Simulation summary

With rVV10, we obtain for the tantalum vanadium phosphide TaVP2 (space group Imm2) a volume per atom of 15.0 A^3/atom.
Experimentally, unstrained SnSe (Fm-3m) has a volume of 27.27 Å³/atom (diffraction). Calculations on rock-salt stannous selenide (+1.5% uniaxial deformation along [001]) with DFT-r2SCAN yield a volume per atom of 27.5 A^3/atom.
With DFT (LDA), we obtain for Zr4CN3 (space group Cmmm) (+2% uniaxial deformation along [001]) a volume per atom of 11.9 A^3/atom.
In experiments on K2Au4CdS4 (Ibam), the volume is 24.60 Å³/atom (diffraction). With DFT-PBE, we obtain for K2Au4CdS4 (space group Ibam) a volume per atom of 26.0 A^3/atom.
Calculations on the titanium niobium molybdenum silicide Ti2NbMoSi4 (space group Pmm2) with DFT-PBE yield a volume per atom of 15.1 A^3/atom.
Calculations on Cr4ZnSiC2 (space group P-6m2) (+1.6% equibiaxial strain in (0001)) with PET-OMAD-S (machine-learned potential) yield a volume per atom of 10.7 A^3/atom.
When CdTe (F-43m) is measured, the volume is 34.01 Å³/atom (diffraction). Calculations on CdTe (cadmium(II) telluride) with PET-OMat-S+D3(BJ) (machine-learned potential) yield a volume per atom of 34.7 A^3/atom.
Experimentally, Si2N2O (Cmc21) at ambient pressure has a volume of 11.70 Å³/atom (diffraction). With DFT-PBEsol, we obtain for sinoite (disilicon dinitride oxide) (external pressure of 20 GPa) a volume per atom of 9.9 A^3/atom.